Simulation summary

K8LiAlP4 (C2/m) by PET-OMat-S (machine-learned potential) -> bulk modulus 13 GPa
Y2Sc2InN5 (R3m) by r2SCAN meta-GGA -> cell length a 3.335 angstrom, c-axis lattice parameter 40.36 angstrom
3R-LaCuO2(11-20) slab, 9.6 Å film by DFT (PBEsol) (remark: doubtful: it includes the strain energy of another functional's geometry) -> E_surf 0.78 J m-2
Lu2TaNbO8 (P2), neutral Lu vacancy (VLu) (site 1 of 2), 24-atom cell by DFT (PBE) -> mean outward displacement of first-shell atoms from the defect site 0.171 angstrom, maximum host-atom displacement Δr_max 0.315 angstrom
TaWMoP3(010) slab (Amm2), 6.5 Å film by DFT (PBEsol) -> E_surf 2.64 J m-2
c-BN(110) slab, 5.1 Å film by PBE0@PBE -> computed band gap 4.74 eV [experiment: bulk BN (cubic, F-43m): band gap 6.1 eV]
K6Cl5Br (P2/m) by DFT (PBE) -> computed max. energy gap near EF 4.674 eV, computed HOMO-LUMO gap 4.674 eV
orthorhombic SrSnO3 (Pnma), (001) surface, 8.7 Å film by DFT (PBE) -> E_vac − E_VBM 5.85 eV [experiment: SrSnO3 (Pnma): ionisation energy 8.024 eV (film, 11 nm, in situ UPS)]
SiO2 (C2/c) by r2SCAN meta-GGA -> computed max. energy gap near EF 6.424 eV, computed HOMO-LUMO gap 6.424 eV [experiment: SiO2 (phase not stated): band gap 9.0 eV (300 K)]
Rb2AgSb (Cmcm), Mg on the Ag site (MgAg), 25% Mg by DFT (PBEsol) -> computed max. energy gap near EF 0.889 eV, computed HOMO-LUMO gap 0.000 eV
InAl2P2As (P3m1) by DFT (PBEsol) -> cell length a 4.013 angstrom, c-axis lattice parameter 9.816 angstrom
CaFCl (P6_3/mmc) by r2SCAN meta-GGA -> computed max. energy gap near EF 6.225 eV, computed HOMO-LUMO gap 6.225 eV
Y4Sc2InGaN8 (Cm) by DFT (PBE) (remark: doubtful: it includes the strain energy of another functional's geometry) -> energy relative to the composition-weighted average of Y2ScInN4 and Y2ScGaN4 in their C2/m forms 2.937 meV/atom
ScBiO3 (R3c), Zr on the Sc site (ZrSc), 1 in 6 by r2SCAN meta-GGA -> cell length a 5.791 angstrom, c-axis lattice parameter 14.44 angstrom, mean dopant–neighbour distance over the 6 closest atoms 2.113 angstrom, relative variation of the volume per atom 1.256 %
TiSi3C4 (P3m1), (11-20) surface, 7.8 Å film by DFT (PBE) -> average nearest-neighbor distance 1.862 angstrom, geometric slab thickness excluding atomic radii 6.651 angstrom, shortest interatomic distance 1.770 angstrom
HfWN2 (P3), neutral W vacancy (VW) (6-fold site), 36-atom cell by DFT (PBE) -> mean outward displacement of first-shell atoms from the defect site 0.091 angstrom, maximum host-atom displacement Δr_max 0.106 angstrom
BaSi (Cmcm) by DFT-LDA (remark: doubtful) -> average electron speed at the Fermi level 3.209 10⁵ m/s
NbSi2 (P3212), neutral Nb vacancy, 27-atom cell, Nb-rich by DFT (PBEsol) -> E_form 4.11 eV
CdZnSe2 (P3m1) by HSE06@PBE -> computed max. energy gap near EF 1.876 eV, computed HOMO-LUMO gap 1.876 eV [experiment: CdZnSe2 (alloy, F-43m): band gap 2.1 eV (experimental value quoted from Adachi's 2009 compilation)]
GeTe, 2D sheet by LAK -> EA 3.27 eV
HfGe2 (Cmcm), (001) surface, 7.4 Å film by r2SCAN meta-GGA -> electronic density of states near the Fermi level (within about 0.2 eV) 0.324 states/eV per atom
InAl3As4 (Cc) by MACE-MPA-0+D3(BJ) (machine-learned potential) -> enthalpy of formation -0.35 eV/atom
Mg2CdZnTe4 (P3m1) by HSE06 hybrid DFT -> computed max. energy gap near EF 2.089 eV, computed HOMO-LUMO gap 2.089 eV
PtSSe (P2/m), Sb substituting for Se, 12.5% Sb by optB88-vdW -> electronic density of states near the Fermi level (within about 0.4 eV) 0.213 states/eV per atom
Hf2CN (R-3m) by DFT (PBEsol) -> electronic density of states near the Fermi level (within about 0.4 eV) 0.217 states/eV per atom
ZrSnSSe3 (Cm), Nb on the Zr site (NbZr) (site 2 of 2), 1 in 6 by PET-OMat-S+D3(BJ) (machine-learned potential) -> energy of substitution 1.83 eV
LuBa2Cu3O6 (P4/mmm) by r2SCAN meta-GGA -> cell length a 3.823 angstrom, c-axis lattice parameter 11.93 angstrom [experiment: a = 3.84, c = 11.841 Å (diffraction)]
δ′-NbN(10-10) slab, 7.7 Å film by DFT (PBE) -> electronic density of states near the Fermi level (within about 0.2 eV) 0.462 states/eV per atom
α-Sn by WC -> electronic density of states near the Fermi level (within about 0.4 eV) 0.117 states/eV per atom
ZrSnSe4 (P2/m), 2D sheet, 2 layers by rev-vdW-DF2 -> work function φ 6.07 eV
alpha-PbO2-type SnO2, neutral Sn self-interstitial (Sn_{i}), 48-atom cell by r2SCAN meta-GGA (remark: doubtful: a label or description may not fit the structure that was computed) -> maximum host-atom displacement Δr_max 1.926 angstrom
CdZnTe2, (110)-oriented slab, about 9 Å thick by PBE+D3(BJ) -> EA 3.22 eV